DFT results

FeCo7 (P-6m2) by PET-OMat-S (machine-learned potential) → bulk modulus B_0 128 GPa
Sr-Ca-Zn-Ga compound SrCa₂Zn₈Ga (R-3m) by r2SCAN → bulk modulus B_0 59 GPa
Ag-Cu compound Ag₆Cu (R-3) by EAM (force field) → bulk modulus B_0 113 GPa
Ti-Nb-Mo-Co compound TiNbMoCo (Imm2) by PBEsol → bulk modulus B_0 203 GPa
O4 Si1 Ti1 (F-43m) by SevenNet-0 (machine-learned potential) → bulk modulus B_0 118 GPa
As3 Ga5 P2 (Imm2) by PET-OMAD-S+D3(BJ) (machine-learned potential) → bulk modulus B_0 75 GPa
Se1 Te3 Zn4 (Cm) by PBEsol → bulk modulus B_0 53 GPa
vanadium silver sulfide V₃AgS₆ (R-3) by PET-OMat-S (machine-learned potential) → bulk modulus B_0 45 GPa
La-Pt-Cu compound La₃PtCu (C2/m) by PBEsol → bulk modulus B_0 47 GPa
calcium gold tin nitride Ca₄AuSnN₂ (Amm2) by PET-MAD-S 1.6 (machine-learned potential) → bulk modulus B_0 53 GPa
Rb4Mg4BiAs3 (I4mm) by PET-OMat-S (machine-learned potential) → bulk modulus B_0 20 GPa
Sc-Pd-Zn compound Sc₅Pd₄Zn (P4/mmm) by PET-MAD-S 1.6 (machine-learned potential) → bulk modulus B_0 93 GPa
CoPtCu4 (P-3m1) by EAM (force field) → bulk modulus B_0 137 GPa
Ba1 O6 Rh1 Sb1 (P312) by SevenNet-l3i5 (machine-learned potential) → bulk modulus B_0 80 GPa
Ca1 Ge2 Ni1 Si1 (I4mm) by MACE-MPA-0 (machine-learned potential) → bulk modulus B_0 79 GPa
Sb2STe2 (P2/m) by PET-OMat-S+D3(BJ) (machine-learned potential) → bulk modulus B_0 33 GPa
Ca3WN3 (P63/m) by r2SCAN → bulk modulus B_0 63 GPa
cesium rubidium iodide CsRb₄I₅ (R-3m) by PET-OMat-S (machine-learned potential) → bulk modulus B_0 9 GPa
Ta-W-Mo compound Ta₂W₂Mo (R-3m) by EAM (force field) → bulk modulus B_0 250 GPa
Cu-Ir-In compound CuIrIn₄ (P4/mmm) by HSE06 → bulk modulus B_0 86 GPa
Ag2Au6Sn (Imm2) by r2SCAN → bulk modulus B_0 123 GPa
Ag2 As1 Bi5 Si4 (P1) by PET-OMAD-S (machine-learned potential) → bulk modulus B_0 24 GPa
magnesium cadmium boride Mg₃CdB₈ (P6/mmm) by SevenNet-0 (machine-learned potential) → bulk modulus B_0 154 GPa
radium strontium cadmium arsenide Ra₂SrCd₆As₆ (P-31m) by PET-MAD-S 1.6 (machine-learned potential) → bulk modulus B_0 48 GPa
Ru-Sn-Pb compound Ru₂SnPb₃ (Fmm2) by r2SCAN → bulk modulus B_0 108 GPa
Ba-Au-In-Sn compound BaAu₂InSn (I-4m2) by PET-OMat-S (machine-learned potential) → bulk modulus B_0 52 GPa
vanadium cobalt nickel silicide V₃CoNi₂Si₃ (P3m1) by PBEsol → bulk modulus B_0 183 GPa
Co2 In1 Ni2 Sb2 Sn1 (Pmm2) by HISS → bulk modulus B_0 135 GPa
chromium tungsten molybdenum nitride Cr₂WMoN₄ (P3m1) by PET-OMAD-S (machine-learned potential) → bulk modulus B_0 340 GPa
C40 TaSi₂ by HSE06 → bulk modulus B_0 201 GPa [experiment: bulk modulus 192.5 GPa (295 K, resonant ultrasound spectroscopy)]
Al3 In1 P3 Sb1 (Pm) by r2SCAN → bulk modulus B_0 73 GPa
Rh-In-Sn compound Rh₂InSn (I4/mmm) by WC → bulk modulus B_0 161 GPa